Computed values

According to DFT (r2SCAN), a neutral Ta self-interstitial (Ta_{i}) in TaScBa2O6 (P4/mmm) (30-atom cell) has a largest shift of a host atom of 2.885 Å.

According to HSE12, FeSi4As2P2 (P1) (remark: doubtful: it includes the strain energy of another functional's geometry) has an energy of mixing from FeSi4P4 and FeSi4As4 in the P1 structure of 15.50 meV/atom.

At the PET-OMat-S (machine-learned potential) level, the (11-20) surface of La4Zn3Ga (R-3m) (10.4 Å film) shows a surface energy of 0.61 J/m².

At the DFT-PBEsol level, the (11-20) surface of BaSrF2 (R-3m) (11.0 Å film) shows a work function of 2.18 eV.

At the DFT-PBEsol level, a neutral Ta monovacancy (V_{Ta}) in NbTaHf2C4 (R-3m) (32-atom cell, from the pure elements) shows a defect formation energy of 7.21 eV.

According to DFT-PBEsol, CoFe7 (P-6m2) has a lowest optical phonon at the zone centre (negative if imaginary) of 84.85 cm⁻¹.

At the DFT (r2SCAN) level, HfSi3Ge3C7 (Cm) shows a density of 5.698 g/cm³, a mean distance to the nearest neighbour of 1.925 Å, a lattice constant a of 23.38 Å, a lattice constant b of 3.201 Å, a lattice constant c of 4.482 Å and a β of the conventional cell of 101.0 °.

At the hybrid DFT (HSE06) level, a Zn-on-Hg substitution (Zn_{Hg}) in HgCd5SeTe5 (P3m1) (1 in 4) shows a substitution energy of -0.64 eV.

At the r²SCAN+D3(BJ)-ATM level, a Bi-on-Si substitution (Bi_{Si}) in cubic antiperovskite Ca3SiO (1 in 7) shows a substitution energy of -0.78 eV.

At the DFT (r2SCAN) level, Ag substituting for Mg in MgO (Fm-3m) (1 in 16) shows a calculated widest gap near the Fermi level of 3.552 eV and a calculated gap between filled and empty levels of 0.000 eV. Experimentally, undoped MgO (Fm-3m) has a band gap of 7.7 eV (approximate).

At the DFT (r2SCAN) level, a Re-on-vanadium substitution (Re_{V}) in tetragonal zircon bismuth orthovanadate (1 in 6) (remark: doubtful) shows a substitution energy of 4.93 eV.

At the r²SCAN+rVV10 level, CuPd3 (Pm-3m) shows a density of states within about 0.2 eV of the Fermi level of 0.951 states/eV per atom.

According to DFT-PBEsol, a neutral Al monovacancy (V_{Al}) (site 4 of 4) in Al5Fe (P2_1/m) (36-atom cell, Fe-rich) has a defect formation energy of 1.65 eV.

At the r²SCAN+D3(BJ) level, Mo2ReW2S6Se4 (Cm) shows a density of states within about 0.4 eV of the Fermi level of 0.344 states/eV per atom and an energy of mixing from W2Mo3S6Se4 and W2Re3S6Se4 in the Cm structure of 20.54 meV/atom.

According to DFT (r2SCAN), a Sn-on-As substitution (Sn_{As}) in La2AsSe (I4_1/amd) (1 in 8) has a density of states within about 0.4 eV of the Fermi level of 0.388 states/eV per atom.

According to BEEF-vdW, NiCaAsN(100) surface (P4/nmm) (3.7 Å film) (remark: doubtful: it includes the strain energy of another functional's geometry) has a surface energy of 0.95 J/m².

According to TM, a neutral N monovacancy (V_{N}) (next to 6 Hf) in TiHf6C5N2 (Cm) (42-atom cell, from the pure elements) (remark: doubtful: it includes the strain energy of another functional's geometry) has a defect formation energy of 3.42 eV.

According to DFT-PBEsol, In4GaAs5 (I4/m) has a calculated band gap of 0.00 eV. Experiment gives In0.8Ga0.2As (alloy, zinc blende, F-43m) a band gap of 0.55 eV (film, 77 K, photoluminescence).

According to DFT-PBEsol, NaKCsP (P-3m1) has a shear modulus (Hill average) of 7.48 GPa, a Young's modulus (Hill average) of 18.12 GPa, an elastic constant C11 of 33.20 GPa, an elastic constant C12 of 11.03 GPa and an elastic constant C13 of 7.85 GPa.

According to DFT-PBEsol, Si substituting for Sn in D019 Fe3Sn (P63/mmc) (25% Si) has a density of states within about 0.4 eV of the Fermi level of 0.826 states/eV per atom, a spin polarisation near the Fermi level of -31.62 %, a net spin moment of the cell of 25.43 μB and a largest spin moment on one atom of 2.212 μB.

At the DFT-PBEsol level, a neutral Ir-on-Sc antisite defect (Ir_{Sc}) in cubic Laves phase Ir2Sc (24-atom cell) shows a density of states within about 0.4 eV of the Fermi level of 0.902 states/eV per atom.

According to HSEsol, Sn3Cu2Au(11-20) surface (R-3) (10.9 Å film) (remark: doubtful: it includes the strain energy of another functional's geometry) has a surface energy of 0.88 J/m².

At the WC level, vacancy-ordered double perovskite rubidium hexachlorohafnate shows a calculated widest gap near the Fermi level of 3.942 eV and a calculated gap between filled and empty levels of 3.942 eV.

According to OFR2, Zn5Pd2(100) surface (P4/mbm) (13.1 Å film) (remark: doubtful: it includes the strain energy of another functional's geometry) has a surface energy of 1.28 J/m².